DFT results

* ordered Sb2Se0.5Te2.5 [P1], (010) biaxial strain, ε = -1%: SevenNet-0+D3(BJ) (machine-learned potential) volume 30 Å³ per atom
* Ga6PNAs3Sb [Cm], (010) biaxial strain, ε = -1%: GGA-PBE volume 22 Å³ per atom
* RbPb2PBr2 [P-6m2], (0001) biaxial strain, ε = -1%: r2SCAN meta-GGA volume 32 Å³ per atom
* NiCuSn [P3m1]: SevenNet-0 (machine-learned potential) volume 17 Å³ per atom
* CsCl-type CuZr, (111) biaxial strain, ε = -1.5%: SevenNet-0 (machine-learned potential) volume 17 Å³ per atom
* HfZr2TiO8 [P-42m], P = 10 GPa: PET-OMAD-S (machine-learned potential) volume 10 Å³ per atom
* KMnB3O6 [P-1]: PBE+U volume 14 Å³ per atom
* GeSi2O6 [C2], (001) biaxial strain, ε = -2%: PET-MAD-S 1.6 (machine-learned potential) volume 13 Å³ per atom
* wurtzite cadmium sulfide [P6_3mc]: GGA-PBE volume 26 Å³ per atom; vs lab value: volume = 25.12 Å³/atom (diffraction)
* YGa2AlN4 [I-4m2]: r2SCAN meta-GGA volume 11 Å³ per atom
* kesterite CZTSe: GGA-PBEsol volume 23 Å³ per atom; vs lab value: Cu2ZnSnSe4 (I-42m): volume = 22.93 Å³/atom (diffraction)
* ordered Hf0.6Zr0.4Se2 [P-3m1]: r²SCAN+rVV10 volume 25 Å³ per atom
* AlB6N7 [Fmm2]: PET-OMat-S+D3(BJ) (machine-learned potential) volume 9 Å³ per atom
* Ba2YCu3O8 [P4/mmm]: PET-OMat-S (machine-learned potential) volume 13 Å³ per atom
* Ta2WGe3 [Cmcm]: GGA-PBEsol volume 17 Å³ per atom
* InGa5N6 [Cm], (001) biaxial strain, ε = -1%: GFN1-xTB (tight binding) volume 13 Å³ per atom
* Al8C3Sn3 [C2/m], at 2.5 GPa: GGA-PBEsol volume 17 Å³ per atom
* NbRuO4 [Cmmm], (010) biaxial strain, ε = +1%: PET-MAD-S 1.6 (machine-learned potential) volume 11 Å³ per atom
* PbTi2SnS6 [P4/mmm]: MACE-MPA-0 (machine-learned potential) volume 21 Å³ per atom
* ordered InSe0.5S0.5 [Pmn2_1], P = 4 GPa: GGA-PBE volume 23 Å³ per atom
* PbZnO2 [P4mm]: DFT-LDA volume 15 Å³ per atom
* ordered W0.5Mo0.5O3 [P4cc], uniaxial [001] strain of -1.5%: SevenNet-0 (machine-learned potential) volume 14 Å³ per atom
* LaAu [Cmcm], (001) biaxial strain, ε = -0.5%: GGA-PBEsol volume 27 Å³ per atom
* Hf2TiNbSi4 [Pmmm]: GGA-PBE volume 16 Å³ per atom